Simulation summary

GGA-PBE gives CHfN₄Nb₃Zr (Imm2) a calculated bandgap of 0.00 eV.
GGA-PBEsol predicts that a zinc telluride(110) slab (F4̄3m) (film thickness 8.7 Å) has a calculated bandgap of 1.86 eV. In experiments on bulk ZnTe (F-43m), the band gap is 2.39 eV (2 K).